PBE+D3(BJ) predicts that substitutional Bi on the W site (site 2 of 2) in orthorhombic TaNbW2S8 [Pmm2, No. 25] (sublattice concentration 1/4) has a substitution energy of 4.55 eV.
WC gives a neutral Co vacancy in monoclinic CoNi2Si6 [C2/m, No. 12] (supercell size: 36 atoms) a density of states within about 0.4 eV of the Fermi level of 0.260 states/eV per atom.
PBE+D3(BJ) predicts that rhombohedral ScSbSe2Te [R3m, No. 160] has an elastic constant C33 of 68.67 GPa, an elastic constant C44 of 27.18 GPa and a Poisson's ratio (Hill average) of 0.240.
SevenNet-l3i5 (machine-learned potential) gives monoclinic Sn2Ge3Si7 [Cm, No. 8] an energy of formation of 0.09 eV/atom.
DFT (PBE) gives a neutral C vacancy (next to 1 Mo, 3 Ta and 2 W) in orthorhombic Ta2WMoC4 [Amm2, No. 38] (supercell size: 24 atoms) a density of states within about 0.4 eV of the Fermi level of 0.481 states/eV per atom.
DFT (PBE) predicts that orthorhombic dipalladium silicide (Pd2Si) [Pnma, No. 62] has a density of states within about 0.4 eV of the Fermi level of 0.193 states/eV per atom.
GW (G₀W₀@PBE) predicts that zinc-blende gallium monophosphide has a calculated band gap of 2.05 eV. In experiments on it, the band gap is 2.26 eV (300 K).
PBE+D4 gives a (111) slab of fluorite-type strontium dichloride [Fm-3m, No. 225] (d_slab = 4.0 Å) an electron affinity of 2.24 eV.
DFT (PBEsol) gives tetragonal Au2ZnSnTe4 [I-42m, No. 121] a density of states within about 0.4 eV of the Fermi level of 0.253 states/eV per atom.
DFT (PBEsol) gives substitutional Ga on the Ge site (site 1 of 3) in monoclinic ordered Ge1.5Si1.5N4 [Cc, No. 9] (sublattice concentration 1/6) a lattice constant a of 8.093 Å, a lattice constant b of 13.92 Å, a lattice constant c of 5.746 Å, a mean distance from the doped site to its 4 nearest neighbours of 1.891 Å and a change in volume per atom of 0.839 %.
DFT (r2SCAN) gives triclinic Hf7ZrCN7 [P1, No. 1] a density of states within about 0.4 eV of the Fermi level of 0.221 states/eV per atom.
DFT (r2SCAN) predicts that Ca3S2Se [P-6m2] has an energy of formation of -2.33 eV/atom.
DFT (PBE) gives substitutional N on the O site (next to 1 Mo) in tetragonal ordered W0.5Mo0.5O3 [P4/n, No. 85] (sublattice concentration 1/24) (remark: doubtful: the cells may differ in a second way, such as a distortion that only some of them made, so their differences needn't come from the stated change) a lattice constant a of 5.346 Å, a lattice constant c of 8.129 Å and a change in volume per atom of 2.266 %.
HSE06@PBE gives a sheet of orthorhombic AuHO2 [Pmn2_1, No. 31] (5-layer) (remark: doubtful) an electron affinity of 4.89 eV.
LDA (VWN) predicts that orthorhombic CoAgSiGe [Pmc2_1, No. 26] has a density of states within about 0.4 eV of the Fermi level of 0.427 states/eV per atom.
DFT (PBE) gives a (100) slab of orthorhombic FeTeSe [Pmn2_1, No. 31] (d_slab = 9.3 Å) (remark: doubtful: it includes the strain energy of another functional's geometry) a surface energy of 1.02 J/m2.
HSE06@PBE gives a sheet of Bi2BrCl2I3 a calculated band gap of 3.52 eV.
DFT (PBEsol) gives perovskite NaSbO3 [Pnma] a volume of 11.5 Å³/atom. Experimentally, it has a volume of 11.21 Å³/atom (diffraction).
DFT-LDA gives a (0001) slab of hexagonal close-packed elemental lead (d_slab = 17.5 Å) a surface energy of 0.41 J/m2. In experiments on Pb (Fm-3m), the mean surface energy is 0.56 J/m² (generally measured just below melting point).
DFT (r2SCAN) predicts that a (001) slab of tetragonal HfNbO4 [I4_1/a, No. 88] (d_slab = 5.2 Å) has a surface energy of 1.12 J/m2.
DFT (PBE) predicts that substitutional Pt on the Au site (next to 12 Au) in rhombohedral Au4Cu [R-3m, No. 166] (sublattice concentration 1/28) has a density of states within about 0.4 eV of the Fermi level of 0.310 states/eV per atom.
GFN1-xTB (tight binding) gives monoclinic In2Ga2AlAs4P [Cm, No. 8] a volume of 23.7 Å³/atom.
WC gives a (111) slab of L12 ScPd3 [Pm-3m, No. 221] (d_slab = 6.8 Å) (remark: doubtful: it includes the strain energy of another functional's geometry) a surface energy of 1.76 J/m2.
DFT (PBE) gives a (100) slab of tetragonal ZrLi [P4/nmm, No. 129] (d_slab = 4.5 Å) (remark: doubtful: it includes the strain energy of another functional's geometry) a surface energy of 1.21 J/m2.